DFT results

When orthorhombic Co3RuSi8 (Pmmm) is calculated with PET-OMat-S (machine-learned potential), the VRH shear modulus G is 51.23 GPa and the E_Hill is 139.3 GPa.
When trigonal GaAl2Sb3 (P3m1) is calculated with r²SCAN, the VRH shear modulus G is 32.83 GPa, the E_Hill is 82.12 GPa, the elastic tensor component C11 is 103.8 GPa, the elastic tensor component C12 is 33.34 GPa and the elastic tensor component C13 is 27.17 GPa.
When β-tin silicon (I4_1/amd) is calculated with PET-OMAD-S (machine-learned potential), the VRH shear modulus G is 46.27 GPa, the E_Hill is 122.0 GPa, the relative energy vs. the C2/m polymorph is 110.0 meV per atom, the ν (Hill average) is 0.318, the polycrystalline longitudinal elastic wave velocity vl is 7.476 km s⁻¹ and the polycrystalline shear wave velocity is 3.864 km s⁻¹. As measured, Si (Fd-3m) has a shear modulus of 66.2 GPa, a Young's modulus of 161 GPa (polycrystal), a longitudinal speed of sound of 9.04 km/s and a transverse speed of sound of 5.39 km/s (single crystal). As measured, Si (phase not stated) has a Poisson's ratio of 0.22 (single crystal, listed for {111} silicon).
When Sc5AlN6 (C2/m) is calculated with PBEsol, the VRH shear modulus G is 162.4 GPa and the E_Hill is 389.9 GPa.
We ran r²SCAN on zinc-blende indium phosphide and found that its VRH shear modulus G is 34.84 GPa, its E_Hill is 89.15 GPa, its elastic tensor component C11 is 97.34 GPa, its elastic tensor component C12 is 52.47 GPa and its elastic tensor component C44 is 46.79 GPa. In the lab, InP (F-43m) shows a shear modulus of 33 GPa, a Young's modulus of 92 GPa (zincblende, single crystal, 300 K, any direction within (111) plane, derived from measured elastic constants, ultrasound velocity), a C11 of 102.2 GPa (single crystal, 298 K), a C12 of 57.6 GPa (single crystal, 298 K) and a C44 of 46 GPa (cubic ZnS structure).
When rhombohedral ordered Ge0.2Si0.8C (R3m) is calculated with PET-OMAD-S (machine-learned potential), the VRH shear modulus G is 168.1 GPa, the E_Hill is 396.5 GPa, the elastic tensor component C11 is 451.8 GPa, the elastic tensor component C12 is 108.3 GPa, the elastic tensor component C13 is 56.99 GPa and the elastic tensor component C33 is 507.9 GPa.
When cubic praseodymium hexaboride (Pm-3m) is calculated with MACE-MPA-0 (machine-learned potential), the VRH shear modulus G is 88.99 GPa, the E_Hill is 232.2 GPa, the elastic tensor component C11 is 402.3 GPa, the elastic tensor component C12 is 95.76 GPa, the elastic tensor component C44 is 60.83 GPa and the ν (Hill average) is 0.304. Experimentally, it has a C11 of 471 GPa (single crystal, 200 K, ultrasonic) and a C44 of 67 GPa (single crystal, 200 K, ultrasonic).
When orthorhombic Sn4C3Ge (Amm2) is calculated with PET-OMAD-S (machine-learned potential), the VRH shear modulus G is 51.57 GPa, the E_Hill is 131.4 GPa, the ν (Hill average) is 0.274, the empirically estimated Vickers hardness is 7.787 GPa, the polycrystalline longitudinal elastic wave velocity vl is 5.061 km s⁻¹ and the polycrystalline shear wave velocity is 2.823 km s⁻¹.
When monoclinic BiSbTe3 (C2) is calculated with SevenNet-l3i5 (machine-learned potential) (remark: doubtful: it relaxed to a cell whose proportions differ from the given one's by over 8%), the VRH shear modulus G is 3.90 GPa, the E_Hill is 10.48 GPa, the ν (Hill average) is 0.343, the polycrystalline longitudinal elastic wave velocity vl is 1.598 km s⁻¹, the polycrystalline shear wave velocity is 0.781 km s⁻¹ and the θD^el is 78.36 K.
We ran MACE-MPA-0 (machine-learned potential) on orthorhombic TiHf2NbSi4 (Pmmm) and found that its VRH shear modulus G is 48.47 GPa and its E_Hill is 129.9 GPa.
When trigonal Se (P3121) is calculated with PBE, the VRH shear modulus G is 6.42 GPa, the E_Hill is 15.72 GPa, the elastic tensor component C11 is 7.68 GPa, the elastic tensor component C12 is 2.54 GPa and the elastic tensor component C13 is 9.35 GPa. As measured, it has a shear modulus of 6.6 GPa (trigonal gray, polycrystal), a Young's modulus of 23.4 GPa (hexagonal, isotropic average from single-crystal elastic constants, ultrasonics), a C11 of 19.8 GPa (single crystal), a C12 of 6.6 GPa (at room temperature, on a single crystal) and a C13 of 20.2 GPa (single crystal).
When orthorhombic HfWSi (Ima2) is calculated with PET-OMAD-S (machine-learned potential), the VRH shear modulus G is 92.85 GPa, the E_Hill is 239.1 GPa, the ν (Hill average) is 0.288, the polycrystalline longitudinal elastic wave velocity vl is 4.805 km s⁻¹, the polycrystalline shear wave velocity is 2.623 km s⁻¹ and the θD^el is 345.6 K.
We ran PET-OMat-S (machine-learned potential) on Mn2Co2N (Cmmm) and found that its VRH shear modulus G is 90.05 GPa and its E_Hill is 228.4 GPa.
We ran PET-OMat-S (machine-learned potential) on orthorhombic ordered PtGa1.75Al0.25 (Amm2) and found that its VRH shear modulus G is 21.83 GPa and its E_Hill is 60.91 GPa.
When rhombohedral ordered Hg0.5Zn0.5Se (R3m) is calculated with MACE-MPA-0+D3(BJ) (machine-learned potential), the VRH shear modulus G is 15.30 GPa, the E_Hill is 41.87 GPa, the elastic tensor component C11 is 76.91 GPa, the elastic tensor component C12 is 39.01 GPa, the elastic tensor component C13 is 38.08 GPa and the elastic tensor component C33 is 96.49 GPa.
When monoclinic Pd5CoSi2Ge (Pm) is calculated with MACE-MPA-0 (machine-learned potential), the VRH shear modulus G is 53.91 GPa, the E_Hill is 146.0 GPa, the ν (Hill average) is 0.354, the polycrystalline longitudinal elastic wave velocity vl is 5.049 km s⁻¹, the polycrystalline shear wave velocity is 2.400 km s⁻¹ and the θD^el is 332.0 K.
When KCNTe (Pbcm) is calculated with PET-OMAD-S (machine-learned potential), the VRH shear modulus G is 6.47 GPa, the E_Hill is 16.51 GPa, the ν (Hill average) is 0.277, the polycrystalline longitudinal elastic wave velocity vl is 2.567 km s⁻¹, the polycrystalline shear wave velocity is 1.427 km s⁻¹ and the θD^el is 161.4 K.
We ran MACE-MPA-0 (machine-learned potential) on rhombohedral TiBiFe2O6 (R3) (remark: not the ground state) and found that its VRH shear modulus G is 32.46 GPa, its E_Hill is 89.57 GPa, its elastic tensor component C11 is 201.7 GPa, its elastic tensor component C12 is 105.6 GPa, its elastic tensor component C13 is 88.52 GPa and its elastic tensor component C33 is 160.1 GPa.
We ran PET-OMat-S (machine-learned potential) on monoclinic PbCdSnTe3 (Cm) and found that its VRH shear modulus G is 12.20 GPa, its E_Hill is 30.86 GPa, its ν (Hill average) is 0.265, its polycrystalline longitudinal elastic wave velocity vl is 2.345 km s⁻¹, its polycrystalline shear wave velocity is 1.327 km s⁻¹ and its θD^el is 137.2 K.
We ran PBE on In2PAs (R3m) and found that its VRH shear modulus G is 27.30 GPa, its E_Hill is 69.99 GPa, its elastic tensor component C11 is 94.93 GPa, its elastic tensor component C12 is 36.46 GPa, its elastic tensor component C13 is 28.80 GPa and its elastic tensor component C33 is 103.6 GPa.
When rhombohedral Nb8C5 (R-3m) is calculated with SevenNet-l3i5 (machine-learned potential), the VRH shear modulus G is 85.56 GPa, the E_Hill is 222.8 GPa, the elastic tensor component C11 is 303.7 GPa, the elastic tensor component C12 is 112.0 GPa, the elastic tensor component C13 is 135.1 GPa and the elastic tensor component C33 is 319.4 GPa.
When trigonal Cu2GaScO4 (P-3m1) is calculated with SevenNet-0+D3(BJ) (machine-learned potential), the VRH shear modulus G is 36.11 GPa, the E_Hill is 99.65 GPa, the elastic tensor component C11 is 179.5 GPa, the elastic tensor component C12 is 79.62 GPa, the elastic tensor component C13 is 100.9 GPa and the elastic tensor component C33 is 416.9 GPa.
When tetragonal SnCd2Se3 (I4/mmm) is calculated with PET-OMAD-S (machine-learned potential), the VRH shear modulus G is 26.77 GPa, the E_Hill is 70.42 GPa, the elastic tensor component C11 is 95.01 GPa, the elastic tensor component C12 is 58.07 GPa, the elastic tensor component C13 is 35.29 GPa and the elastic tensor component C33 is 124.8 GPa.
We ran PET-OMat-S (machine-learned potential) on monoclinic V2ZrTi2N5 (Cm) and found that its VRH shear modulus G is 81.47 GPa, its E_Hill is 220.2 GPa, its ν (Hill average) is 0.351, its polycrystalline longitudinal elastic wave velocity vl is 7.688 km s⁻¹, its polycrystalline shear wave velocity is 3.684 km s⁻¹ and its θD^el is 573.8 K.